| Formula | System | Functional | Volume [Å³/atom] | measured |
|---|---|---|---|---|
| rhombohedral WS<sub>2</sub> | (0001)-plane biaxial strain: +1.2% | rev-vdW-DF2 | 18 | unstrained WS2 (R3m): volume = 17.74 Å³/atom (diffraction) |